{"compound": "α-quartz GeO2", "system": "+2.4% biaxial (0001) strain at constant perpendicular cell length", "method": "HSE06@PBE", "calculated smallest valence-to-conduction band gap at the same k-point [eV]": 5.064, "experimental value": "unstrained GeO2 (hexagonal, quartz type, P3121): band gap = 6.6 eV"}
{"compound": "InGaSeTe", "space_group": "Fmmm", "method": "SevenNet-0 (machine-learned potential)", "lowest Γ-point phonon frequency excluding acoustic modes (imaginary reported as negative) [cm^-1]": -38.56}
{"compound": "MoSSe", "space_group": "#187", "system": "under uniaxial strain of -0.8% in the [1-100] direction", "method": "CHGNet 0.3.0+D3(BJ) (machine-learned potential)", "atomic volume [Å3/atom]": 18.5}
{"compound": "WMoTe4", "system": "2D sheet, +2.4% equibiaxial in-plane strain", "method": "DFT (r2SCAN)", "lowest Γ-point phonon frequency excluding acoustic modes (imaginary reported as negative) [cm^-1]": 70.93}
{"compound": "ZrVRe", "space_group": "#74", "method": "PET-OMAD-S (machine-learned potential)", "bulk modulus B [GPa]": 180}
{"compound": "ScLuAl2O6", "space_group": "P-3m1", "method": "DFT (PBE)", "mass per unit volume [g/cm^3]": 5.574, "⟨dNN⟩ [Å]": 1.934, "lattice parameter along the a axis [Å]": 3.316, "c-axis lattice parameter [Å]": 11.57, "mean distance d_avg of the 6 nearest atoms from the Sc site [Å]": 2.155}
{"compound": "Ge3Sn", "space_group": "#187", "method": "DFT (PBE)", "D(E) averaged from about 0.2 eV below to about 0.2 eV above EF [states/eV per atom]": 0.452}
{"compound": "Mo2S3Te", "system": "sheet, +3% biaxial strain in its plane", "method": "HSE06@PBE", "calculated smallest valence-to-conduction band gap at the same k-point [eV]": 1.707}
{"compound": "O'3-NaNiO2", "method": "DFT (r2SCAN)", "atomic volume [Å3/atom]": 9.7, "experimental value": "volume = 9.98 Å³/atom (diffraction)"}
{"compound": "Cr2O3", "space_group": "#167", "method": "DFT (r2SCAN)", "calculated smallest valence-to-conduction band gap at the same k-point [eV]": 2.613, "experimental value": "Cr2O3 (corundum, R-3c): smallest direct gap = 3.2 eV (film, 300 K, UV-Vis-IR absorption)"}
{"compound": "2H-AgGaO2", "space_group": "#194", "method": "DFT (PBEsol)", "lowest Γ-point phonon frequency excluding acoustic modes (imaginary reported as negative) [cm^-1]": 39.64, "⟨ε∞⟩": 6.237, "directionally averaged long-wavelength refractive index": 2.497}
{"compound": "InAlAsP", "space_group": "#31", "method": "DFT (PBEsol)", "Hill shear modulus [GPa]": 35.70, "E_Hill [GPa]": 91.46}
{"compound": "Zn2PI", "system": "2D sheet", "method": "DFT (r2SCAN)", "calculated band gap Eg [eV]": 1.63}
{"compound": "Hf3ZrN4", "space_group": "#65", "method": "DFT (LDA)", "D(E) averaged from about 0.2 eV below to about 0.2 eV above EF [states/eV per atom]": 0.326}
{"compound": "PtNiGa2", "space_group": "#123", "system": "(001) in-plane biaxial strain of +1.2%", "method": "DFT (PBEsol)", "D(E) averaged from about 0.2 eV below to about 0.2 eV above EF [states/eV per atom]": 0.472, "strain energy Es [meV per atom]": 0.309, "average in-plane stress (tensile positive) [GPa]": 0.374}
{"compound": "MgCd3Se4", "space_group": "Amm2", "system": "-1.5% uniaxial strain along [100]", "method": "revPBE", "directionally averaged hole effective mass (harmonic mean) [m_e]": 0.257, "strain energy Es [meV per atom]": 0.946, "longitudinal stress in uniaxial tension (+) or compression (−) [GPa]": -0.652}
{"compound": "In2GaAl4P7", "space_group": "Imm2", "system": "+1% biaxial strain in the (001) plane", "method": "MACE-MPA-0 (machine-learned potential)", "strain energy Es [meV per atom]": 1.550, "average in-plane stress (tensile positive) [GPa]": 1.101}
{"compound": "NiAs-type MoN", "space_group": "#194", "method": "DFT (PBE)", "lattice parameter along the a axis [Å]": 2.855, "c-axis lattice parameter [Å]": 5.689, "mass per unit volume [g/cm^3]": 9.094, "⟨dNN⟩ [Å]": 2.177, "smallest first-neighbour distance of nitrogen [Å]": 2.177, "longest N bond length in the first coordination shell [Å]": 2.177, "experimental value": "MoN (hexagonal): density = 9.18 g/cm³ (theoretical density)"}
{"compound": "Mg7S4Se3", "space_group": "#160", "method": "PET-MAD-S 1.6+D3(BJ) (machine-learned potential)", "atomic volume [Å3/atom]": 23.8}
{"compound": "CaPb2Ti3O9", "space_group": "#99", "method": "optB88-vdW", "electron band mass [m_e]": 0.74}
{"compound": "Zr2Se3S", "space_group": "#8", "system": "+1% biaxial (100) strain at constant perpendicular cell length", "method": "GFN1-xTB (tight binding)", "remark": "doubtful: it relaxed to a cell whose proportions differ from the given one's by over 8%", "strain energy Es [meV per atom]": 1.712, "average in-plane stress (tensile positive) [GPa]": 1.133}
{"compound": "cubic perovskite CaTiO3", "method": "DFT (PBEsol)", "atomic volume [Å3/atom]": 11.3, "experimental value": "CaTiO3 (Pnma): volume = 11.18 Å³/atom (diffraction)"}
{"compound": "Ta2WCo9", "space_group": "R3m", "system": "+0.75% uniaxial strain along [0001]", "method": "MACE-MPA-0 (machine-learned potential)", "strain energy Es [meV per atom]": 0.724, "longitudinal stress in uniaxial tension (+) or compression (−) [GPa]": 2.575}
{"compound": "SmNiFeIn2", "space_group": "I-4m2", "method": "MACE-MPA-0 (machine-learned potential)", "remark": "doubtful: it relaxed to a cell whose proportions differ from the given one's by over 8%", "E_f [eV atom⁻¹]": -0.01}